Formula  Symmetry  Functional  Volume [A^3/atom]  experiment
B2K3Nb3O12  #189  r2SCAN  13.2  volume 13.29 Å³/atom (diffraction)